Compound; Space group; System; Method; Remark; Result; measured
trigonal TaWCo; P3m1; -; PET-OMat-S (machine-learned potential); -; lowest zone-center optical phonon frequency (negative if imaginary) 28.65 cm^-1; -
trigonal GaIn2; P-3m1; -; WC; -; average volume per atom 23.9 Å^3/atom; -
tetragonal CoAgAl2; P4/mmm; spin polarisation off; r2SCAN; -; "density of states within about 0.4 eV of the Fermi energy 0.452 states/eV per atom; energy relative to the ferromagnetically initialized state 121.1 meV per Co atom"; -
rhombohedral Pb6SnS7; R-3; -3% strain applied along the [11-20] axis; PET-OMAD-S (machine-learned potential); -; average volume per atom 25.2 Å^3/atom; -
wurtzite AlAs; P63mc; -; PBE; -; average volume per atom 23.5 Å^3/atom; AlAs (F-43m): volume = 22.67 Å³/atom (diffraction)
1T-HfS2; P-3m1; (0001) biaxial strain, ε∥ = +3%, ε⊥ = 0; r2SCAN; -; me* 0.75 mₑ; -
trigonal In2AlP2Sb; P3m1; -; PBEsol; -; "density ρ 4.617 g/cm^3; mean NN distance 2.507 Å; unit cell dimension a 4.198 Å; c-axis length 10.38 Å; average distance from the P site to its 4 nearest neighbors 2.512 Å"; -
W3S5Te; -; freestanding sheet; PBEsol; -; "unit cell dimension a 3.203 Å; lattice constant b 16.54 Å; mean NN distance 2.429 Å; vertical height h between the lowest and highest atoms 3.556 Å; shortest W–X distance (X in the first shell) 2.388 Å; distance from tungsten to the furthest atom in its first coordination sphere 2.705 Å"; -
monoclinic GeSi11; C2; -; PBE; doubtful; me* 0.27 mₑ; -
CaSrSn2O6; Fm-3m; -; r2SCAN+D3(BJ); -; hole conductivity effective mass (directional harmonic mean) 1.033 mₑ; -
hexagonal InS; P-6m2; in the unit cell of InSe; HSE06@PBE; -; computed direct gap Eg,dir 1.029 eV; unstrained InS (β, orthorhombic): smallest direct gap = 2.58 eV
C15 HfCo2; Fd-3m; +3% uniaxial strain along [001]; PET-OMat-S (machine-learned potential); -; average volume per atom 13.6 Å^3/atom; unstrained HfCo2 (Fd-3m): volume = 13.68 Å³/atom (diffraction)